Computed values

| Compound | Symmetry | measured | Theory | Formation energy per atom [eV per atom] |
|---|---|---|---|---|
| bixbyite In2O3 | Ia-3 | formation enthalpy -925.8 kJ/mol (298 K, Kubaschewski thermochemical tables) | DFT (r2SCAN) | -1.85 |
| ZnSe₂ (zinc diselenide) | P-42₁m | - | DFT (r2SCAN) | -0.47 |
| Au1 Ni1 Sn2 | P-3m1 | - | DFT (r2SCAN) | -0.20 |
| Na2GeO3 | Cmc21 | - | DFT (r2SCAN) | -1.95 |
| As4 Cd2 Ge1 Si1 | I-4 | - | DFT (r2SCAN) | -0.18 |
| Hf3 N1 Sn1 | Cmcm | - | DFT-PBEsol | -1.03 |
| Pd7Te | Fm-3m | - | DFT-PBEsol | -0.14 |
| Sr4In3Ge | Pmm2 | - | DFT (r2SCAN) | -0.59 |
| rutile cobaltous fluoride | - | formation enthalpy -2.28 eV/atom (298 K) | r2SCAN+U | -2.36 |
| Al1 Br6 Cs2 Hg1 | Fm-3m | - | r2SCAN+rVV10 | -1.39 |
| Mo9NiSi6 | I-42m | - | r2SCAN+rVV10 | -0.39 |
| Ba2 Bi3 | Immm | - | DFT (r2SCAN) | -0.94 |